DFT results

ωB97M-V/SMD//B3LYP-D4 with no outer waters predicts that the aqueous-phase ligand exchange between [B(OH)3] and C2H2O4 yielding [B(C2O4)(OH)(H2O)] + H2O (ligand, in any protonation state: oxalate) (remark: not checked against measurements, and ωB97M-V/SMD's mean absolute error on binding constants is 8.1 log units) has a log10 of the equilibrium constant at 25 °C of -4.7 and a standard Gibbs energy of reaction at 25 °C of 26.7 kJ/mol.
DD-PBE0 predicts that N_O in amorphous In-Ga-Zn-O (In:Ga:Zn = 3:2:1) (O site originally coordinated by two Ga (1.88, 1.89 Å) and two In (2.25, 2.29 Å), Fermi level at the CBM, relative to ½N2 and ½O2) (remark: a learned potential made the glass; not checked against measurements, and a related check on crystals missed; a single hole may be bound too weakly; one site in one model) has a formation energy (charge 0) of 4.91 eV.
HSE06 on r²SCAN+rVV10 geometries gives monoclinic (P21/c) HfO2 with Co on 6.25% of the cation sites and compensating vacancies on 3.12% of the O sites (stress-free, one quasi-random Hf30Co2O62 cell) (remark: not checked against measurements) a computed band gap (counting any defect levels) of 4.4 eV.
DFT (r2SCAN) predicts that PtLaGe (space group I41md, No. 109) has a lattice constant a of 4.291 Å and a lattice constant c of 15.037 Å. Measurements on it find a = 4.266, c = 14.955 Å (powder XRD).
r²SCAN-D4//ωB97X-D3(BJ) gives dissociative ionization of gas-phase GeHBr3 by electron impact to give GeBr3⁺ + H + 2e⁻ (remark: not checked against measurements) a thermochemical threshold energy at 0 K of 11.18 eV.
ωB97X-D3(BJ) predicts that gaseous AlOCl2 (name: dichlorooxoaluminium) has a Hirshfeld charge on the Al atom of 0.60 e, a Hirshfeld charge on the O atom of -0.26 e, a Hirshfeld charge on each Cl atom of -0.17 e, a Hirshfeld spin population on the Al atom of 0.05, a Hirshfeld spin population on the O atom of 0.93 and a Hirshfeld spin population on each Cl atom of 0.01.
r²SCAN+rVV10 gives substitutional Sn on the Te site in freestanding 2H-MoTe2 monolayer (remark: not checked against measurements) a formation energy when neutral (from α-Sn and solid Te) of 2.16 eV.
DD-RSH-CAM gives the P_Si defect in α-silicon nitride (Wyckoff position 6c, coordinated by 4 N at an average distance of 1.73 Å) (remark: this method missed its lab check) a transition level above valence band (+1/-1) of 4.97 eV and a transition level below conduction band (+1/-1) of 2.28 eV.
DFT-LDA predicts that GaN (wurtzite), Y content 16.7% of cation sites ((0001) film, biaxial strain ε = -1%, one Ga40Y8N48 quasirandom cell, lowest-lying unconstrained +P to −P path found, 48 f.u.) (remark: not checked against measurements) has a switching barrier of 97.7 meV per formula unit.
DFT (r2SCAN) predicts that a suspended (101)-oriented film, 0.59 nm in thickness, of MoSi2 (molybdenum disilicide) (space group I4/mmm, No. 139) (6 atomic layers thick, terminated on each side by Si 0.99 Å above the next Mo plane before relaxation, ordered top-side O adsorption at 7.4×10¹⁴ atoms/cm², [1-1-1] transport at 300 K) (remark: not checked against measurements) has a ballistic conductance per width (Fermi level shifted by -0.2 eV) of 3.51 G₀/nm, a ballistic conductance per width (Fermi level shifted by -0.1 eV) of 4.45 G₀/nm, a ballistic conductance per width (Fermi level shifted by +0.1 eV) of 2.76 G₀/nm and a ballistic conductance per width (Fermi level shifted by +0.2 eV) of 2.90 G₀/nm.
ωB97M-V//ωB97X-D3(BJ) predicts that the gas-phase fragmentation reaction [RuF(CO)3]⁺ → [CO]⁺ + RuF(CO)2 (remark: not checked against measurements) has a dissociation energy at 0 K of 7.19 eV.
rev-vdW-DF2//r²SCAN+rVV10 predicts that (tert-butylimido)tris(dimethylamido)tantalum adsorbed on amorphous SiO2 with 4.1×10¹⁴ OH/cm² (lateral cell area: 1.45 nm²) (remark: not checked against measurements; one patch of a glass that a learned potential made; the slab has a lower form) has a molecular adsorption energy (negative if bound) of -1.31 eV.
PBE0-D3(BJ)/SMD//B3LYP-D4 with no outer waters predicts that the aqueous conversion of [In(NO3)(H2O)5]²⁺ (octahedral, singlet, ligand bound by 1 O) to [In(NO3)(H2O)6]²⁺ (capped trigonal prismatic, singlet, ligand bound by 1 O) (balanced by liquid water; ligand, in any protonation state: nitrate) (remark: not checked against measurements) has a standard Gibbs energy change at 25 °C of 17.7 kJ/mol.
r²SCAN+rVV10//rev-vdW-DF2 gives cyclo[CH(SiCl3)CHCHCHCH]* → C5H5* + SiCl3* on the Si-terminated IrSi(011) surface (b < a < c) (remark: not checked against measurements) a reaction energy (each species adsorbed separately) of -0.70 eV.
r²SCAN+rVV10 predicts that Si(111), with one Cl on each top Si atom, after replacing 5.2 Cl per nm² by F (1.15 nm² cell) (remark: this method missed its lab check on level shifts) has a highest occupied level of the slab's upper half (relative to vacuum) of -6.37 eV and a lowest unoccupied level of the slab's upper half (relative to vacuum) of -5.19 eV.
ωB97M-V//ωB97X-D3(BJ) gives formation of the OH⁻ fragment ion from gas-phase AlH(OH)⁻ by neutral loss of AlH (remark: not checked against measurements) a dissociation energy at 0 K of 3.29 eV.
optB88-vdW//r²SCAN+rVV10 gives the reaction O-H* + MoO2Br2 → O-MoO2Br* + HBr on amorphous WO3 with an OH density of 4.1 nm⁻², as a model of native W oxide (lateral cell area: 1.46 nm²) (remark: r2SCAN+rVV10 missed its lab check on barriers; one patch of a glass that a learned potential made) an activation barrier (from the adsorbed state) of 0.73 eV and a transition-state energy (relative to the separated reactants) of -0.10 eV.
r²SCAN+SOC + Boltzmann transport with a constant mean free path gives RuLaGe (space group P4/nmm, No. 129) (at the r2SCAN equilibrium geometry) (remark: the same calculation in r2SCAN missed its lab check; a component's sign depends on the scattering that is assumed) an ordinary weak-field Hall coefficient at 295 K (negative if electron-like) (field along a) of 0.669 ×10⁻¹⁰ m³/C, an ordinary weak-field Hall coefficient at 295 K (negative if electron-like) (field along c) of 3.69 ×10⁻¹⁰ m³/C and an ordinary weak-field Hall coefficient at 295 K (negative if electron-like) (averaged over directions) of 1.68 ×10⁻¹⁰ m³/C.
ωB97M-V//ωB97X-D3(BJ) predicts that the dissociation of gaseous SiFBrI⁺ into SiFBr and I⁺ (remark: not checked against measurements) has a dissociation energy at 0 K of 3.76 eV.
transition-state theory on r²SCAN+rVV10 gives the reaction HfCp(NMe2)3 → C11H22HfN3* + H* (by C-H scission; HfCp(NMe2)3 = (cyclopentadienyl)tris(dimethylamido)hafnium) at a full inhibitor layer of iodoethane (bound by EtI → C2H4* + I* + ½ H2; 2.7 per nm²) on clean W(110) surface (1.48 nm² slab cell, gas phase at 10 Pa) (remark: not checked against measurements; a product has no bond to the surface, and might desorb; an unconfirmed saddle; the inhibitors move aside, over an unknown barrier; with estimated vibrations) a log10 of the reverse rate constant in s⁻¹ (250 °C) of 8.6.
DFT (r2SCAN) predicts that 4H-SiC (P63mc) doped with indium to 3.0×10²¹ cm⁻³ (6.25% of the carbon sites) (r2SCAN cell dimensions of the dopant-free crystal, periodic neutral dopants, h site 4-fold coordinated by Si, local point group 3m, spin-orbit effects excluded) (remark: not checked against measurements; another form is close in energy, and other methods may prefer it) has a mean energy of the In p level in the conduction band (above the valence band edge) of 3.09 eV, a bottom of the In p level in the conduction band (above the valence band edge) of 2.84 eV, a top of the In p level in the conduction band (above the valence band edge) of 3.50 eV, a filling of the In p level in the conduction band of 0.0 % and a share on In of the In p level in the conduction band of 34 %.
PBEsol on r²SCAN geometries predicts that the Cu_N defect in MoN (molybdenum mononitride) (space group Pnma, No. 62) (remark: not checked against measurements; the perfect host can distort, which makes this less sure) has a solution energy (against bulk Cu and N2) of 4.62 eV.
r²SCAN+rVV10 predicts that EtI adsorbed on TiN(111), with a full layer of O in the places of the next N (adsorbed as the whole molecule, 1.08 per square nanometre) (remark: an idealized termination) has a shortest nonbonded distance from adsorbate I to surface Ti of 4.11 Å, a largest change in I-C bond length on adsorption of 0.003 Å, a largest change in C-C bond length on adsorption of -0.001 Å and a largest change in C-H bond length on adsorption of 0.001 Å.
r²SCAN+rVV10 gives the etch step *Hf + *OH + HBr(g) → *Hf-Br + H2O(g) (HBr turning OH into H2O) on OH-covered m-HfO2(001) with 7.6 nm⁻² bridge-bonded OH (lateral cell area of 1.06 nm²) a zero-point correction to the adsorption energy before reaction of 0.05 eV and a zero-point correction to the reaction energy (from the separated reactants to the separated products) of 0.05 eV.
optB86b-vdW predicts that a 5-layer stack of MoS2 in AbA CaC AbA BcB CaC stacking (sites labeled bottom to top, uppercase for anions and lowercase for cations) (remark: not checked against measurements) has a mean electrostatic potential at layer 2's atoms minus layer 1's (from the bottom) of 65.5 mV, a mean electrostatic potential at layer 3's atoms minus layer 2's (from the bottom) of -58.3 mV, a mean electrostatic potential at layer 4's atoms minus layer 3's (from the bottom) of -59.7 mV and a mean electrostatic potential at layer 5's atoms minus layer 4's (from the bottom) of -66.8 mV.
a collision-limit estimate on ωB97M(2)//PBE0-D3(BJ) gives the gas-phase reaction PMe → P + Me (remark: not checked against measurements) a log10 of an upper bound on the high-pressure rate constant in s⁻¹ (200 °C) of -13.1, a log10 of an upper bound on the high-pressure rate constant in s⁻¹ (300 °C) of -8.0 and a log10 of an upper bound on the high-pressure rate constant in s⁻¹ (400 °C) of -4.4.
r²SCAN+rVV10 gives the reaction MoO2Cl2 → MoOCl2* + O* at a full inhibitor layer of methanethiol (bound by MeSH → CH3S* + ½ H2; 7.8 per nm²), less one molecule per cell, on clean Mo(110) surface (lateral cell area: 1.54 nm²) (remark: not checked against measurements; the inhibitors move aside, over an unknown barrier) a reaction energy (from the separated reactants to the adsorbed products) of -2.95 eV.
RPBE predicts that S-MgCuAl2 (remark: not checked against measurements) has an electron-phonon coupling constant λ of 0.260, a transport electron-phonon coupling constant λ_tr (along a) of 0.245, a transport electron-phonon coupling constant λ_tr (along b) of 0.245, a transport electron-phonon coupling constant λ_tr (along c) of 0.238 and a logarithmic average phonon energy ω_log of 22.3 meV.
rev-vdW-DF2//r²SCAN+rVV10 gives the reaction O-H* + Mo(NtBu)2(NMe2)2 → O-Mo(NtBu)(NHtBu)(NMe2)2* (Mo(NtBu)2(NMe2)2 = bis(tert-butylimido)bis(dimethylamido)molybdenum) on amorphous MoO3 with an OH density of 4.1 nm⁻², as a model of native Mo oxide (lateral cell area: 1.46 nm²) (remark: r2SCAN+rVV10 missed its lab check on barriers; a lower path may exist; one patch of a glass that a learned potential made) a transition-state energy (relative to the separated reactants) of -0.95 eV.
r²SCAN+rVV10 gives IF5 adsorbed on the clean Cu(111) surface (adsorbed as the whole molecule, 1.14 per square nanometre) (remark: partly dissociated, with a bond stretched by over 18%) a deformation energy of the surface of 0.21 eV, a deformation energy of the adsorbate of 5.15 eV, an interaction energy of the deformed adsorbate and surface of -8.15 eV, a nonlocal dispersion term of the adsorption energy of -0.53 eV, a zero-point energy change on adsorption of -0.06 eV and a highest harmonic wavenumber of the adsorbate of 453 cm-1.
ωB97M-V//ωB97X-D3(BJ) predicts that F atom loss from gas-phase InH2F⁻ to give InH2⁻ (remark: not checked against measurements) has a dissociation energy at 0 K of 4.59 eV.
DFT (r2SCAN) predicts that Cd_Zr at the (0001) I2 stacking fault in Zr (zirconium) (space group P63/mmc, No. 194) (remark: not checked against measurements) has a segregation energy (on the site nearest the fault plane, negative if bound) of -0.163 eV and a segregation energy (on the lowest site near the fault, negative if bound) of -0.182 eV.